Simulation summary

LiGaO2 in I-42d, temperature: 300 / Boltzmann equation in the hybrid HSE06 / mean lattice thermal conductivity at 300 K by the Boltzmann equation in HSE06 22.54 W/(m K) / lattice thermal conductivity in HSE06 at 300 K in the worst direction 18.9 W/(m K) / ratio of the best direction's lattice thermal conductivity to the worst's at 300 K by the Boltzmann equation in HSE06 1.58 / mean width of the phonons, as a share of their frequency, at 300 K by the Boltzmann equation in HSE06 0.86 % / share of the lattice thermal conductivity that is tunnelling between modes at 300 K by the Boltzmann equation in HSE06 0.98 % [experiment: LiGaO2 (Pna21): thermal conductivity 17 W/(m K) (single crystal, 295 K, 3-omega)]
ordered AgInTe1.5Se0.5 in C2, temperature: 300 / Boltzmann equation in the hybrid HSE06 / mean lattice thermal conductivity at 300 K by the Boltzmann equation in HSE06 1.63 W/(m K) / lattice thermal conductivity in its worst direction at 300 K by the Boltzmann equation in HSE06 1.60 W/(m K) / ratio of the best direction's lattice thermal conductivity to the worst's at 300 K by the Boltzmann equation in HSE06 1.06 / mean width of the phonons, as a share of their frequency, at 300 K by the Boltzmann equation in HSE06 4.52 % / share of the lattice thermal conductivity that is tunnelling between modes at 300 K by the Boltzmann equation in HSE06 4.80 %
Si2ON2 in Aea2, temperature: 300 / Boltzmann equation in the hybrid HSE06 / mean lattice thermal conductivity at 300 K by the Boltzmann equation in HSE06 72.70 W/(m K) / lattice thermal conductivity in HSE06 at 300 K in the worst direction 61.2 W/(m K) / ratio of the best direction's lattice thermal conductivity to the worst's at 300 K by the Boltzmann equation in HSE06 1.34 / mean width of the phonons, as a share of their frequency, at 300 K by the Boltzmann equation in HSE06 0.39 % / share of the lattice thermal conductivity that is tunnelling between modes at 300 K by the Boltzmann equation in HSE06 0.45 %
CdBe4Te5 in I-4m2, temperature: 300 / Boltzmann equation in the hybrid HSE06 / mean lattice thermal conductivity at 300 K by the Boltzmann equation in HSE06 12.25 W/(m K) / lattice thermal conductivity in its worst direction at 300 K by the Boltzmann equation in HSE06 5.95 W/(m K) / ratio of the best direction's lattice thermal conductivity to the worst's at 300 K by the Boltzmann equation in HSE06 2.59 / mean width of the phonons, as a share of their frequency, at 300 K by the Boltzmann equation in HSE06 0.60 % / share of the lattice thermal conductivity that is tunnelling between modes at 300 K by the Boltzmann equation in HSE06 0.66 %
CaMg2Bi2 in P-3m1, temperature: 300 / Boltzmann equation in the hybrid HSE06 / mean lattice thermal conductivity at 300 K by the Boltzmann equation in HSE06 4.45 W/(m K) / lattice thermal conductivity in its worst direction at 300 K by the Boltzmann equation in HSE06 4.37 W/(m K) / ratio of the best direction's lattice thermal conductivity to the worst's at 300 K by the Boltzmann equation in HSE06 1.06 / mean width of the phonons, as a share of their frequency, in HSE06 at 300 K 1.6 % / share of the lattice thermal conductivity that is tunnelling between modes at 300 K by the Boltzmann equation in HSE06 1.27 % [experiment: thermal conductivity 2.91 W/(m K) (polycrystal, 295 K, less the electrons' part, measured total less Wiedemann-Franz electronic part)]
wurtzite SiC, temperature: 300 / Boltzmann equation in the hybrid HSE06 / mean lattice thermal conductivity at 300 K by the Boltzmann equation in HSE06 529.90 W/(m K) / lattice thermal conductivity in its worst direction at 300 K by the Boltzmann equation in HSE06 481.70 W/(m K) / ratio of the best direction's lattice thermal conductivity to the worst's at 300 K by the Boltzmann equation in HSE06 1.15 / mean width of the phonons, as a share of their frequency, at 300 K by the Boltzmann equation in HSE06 0.13 % / share of the lattice thermal conductivity that is tunnelling between modes at 300 K by the Boltzmann equation in HSE06 0.01 % [experiment: SiC (4H, P63mc): thermal conductivity 4.9 W/(cm K) (300 K)]
ordered Mg0.5Cd0.5S in P3m1, temperature: 300 / Boltzmann equation in the hybrid HSE06 / mean lattice thermal conductivity at 300 K by the Boltzmann equation in HSE06 10.30 W/(m K) / lattice thermal conductivity in its worst direction at 300 K by the Boltzmann equation in HSE06 4.53 W/(m K) / ratio of the best direction's lattice thermal conductivity to the worst's at 300 K by the Boltzmann equation in HSE06 2.91 / mean width of the phonons, as a share of their frequency, at 300 K by the Boltzmann equation in HSE06 0.82 % / share of the lattice thermal conductivity that is tunnelling between modes at 300 K by the Boltzmann equation in HSE06 2.11 %
BeZn2GeP2Se2 in P-4m2, temperature: 300 / Boltzmann equation in the hybrid HSE06 / mean lattice thermal conductivity at 300 K by the Boltzmann equation in HSE06 27.75 W/(m K) / lattice thermal conductivity in its worst direction at 300 K by the Boltzmann equation in HSE06 19.06 W/(m K) / ratio of the best direction's lattice thermal conductivity to the worst's at 300 K by the Boltzmann equation in HSE06 1.68 / mean width of the phonons, as a share of their frequency, at 300 K by the Boltzmann equation in HSE06 0.62 % / share of the lattice thermal conductivity that is tunnelling between modes at 300 K by the Boltzmann equation in HSE06 0.31 %